Simulation summary

Task: estimate the GGA-PBE result for Ga5P3As2 (space group R3m).
Answer: ΔHf -0.4 eV/atom

Q: What does SevenNet-l3i5 (machine-learned potential) give for Sc5Al2P7 (scandium aluminum phosphide) (space group C2/m)?
A: The GH is 32.82 GPa, the VRH-averaged elastic modulus E is 88.63 GPa, the Poisson's ratio (Voigt–Reuss–Hill average) is 0.350, the longitudinal acoustic velocity (polycrystalline average) is 6.619 km/s, the polycrystalline transverse sound velocity is 3.178 km/s and the Debye temperature from elastic constants is 405.3 K.

Q: What does GGA-PBEsol give for TaWMo2N4 (space group P3m1) (-1% uniaxial strain along [0001])?
A: The volume per atom is 10 A^3/atom.

Q: What does r²SCAN give for Nb4VC5 (niobium vanadium carbide) (space group R-3m)?
A: The volume per atom is 11 A^3/atom.

Q: What does LDA give for WMoS2Te2 (space group P-6m2) (-3% uniaxial deformation along [1-100])?
A: The strain energy per atom is 11.86 meV/atom and the σ (uniaxial, tension positive) is -6.212 GPa.

Task: estimate the GGA-PBE result for Hf2CoRu3Si4 (hafnium cobalt ruthenium silicide) (space group C222).
Answer: ΔHf -0.7 eV/atom

Task: estimate the GGA-PBE result for La2ScGaO6 (lanthanum scandium gallium oxide) (space group Fm-3m) (remark: doubtful: it includes the strain energy of another functional's geometry).
Answer: ΔHf -2.9 eV/atom

Q: What does optB86b-vdW give for SiTi (space group I-4m2) (remark: doubtful: it includes the strain energy of another functional's geometry)?
A: The ΔHf is -0.3 eV/atom.
When SiTi (orthorhombic, Pnma) is measured, the formation enthalpy is -39.2 kcal/mol.

Task: estimate the PBE0+D3(BJ) result for Ba2ZrTiO6 (barium zirconium titanium oxide) (space group Fm-3m) (+1.5% strain along [110], no Poisson relaxation).
Answer: calculated bandgap energy 4.6 eV
Measurements on unstrained Ba2ZrTiO6 (alloy, Pm-3m) find a band gap of 3.3 eV (diffuse reflectance).

Q: What does GGA-PBE give for ordered Hf0.25Ti0.75Si2 (space group C222)?
A: The volume per atom is 15 A^3/atom.

Q: What does GGA-PBE give for Li2Be2CTe (space group P4mm) (pressure: 5 GPa)?
A: The ΔV/V0 is -7.870 %.

Q: What does revPBE give for PtPdSe4 (space group P21/c) (-3% biaxial strain in the (010) plane)?
A: The calculated bandgap energy is 0.0 eV.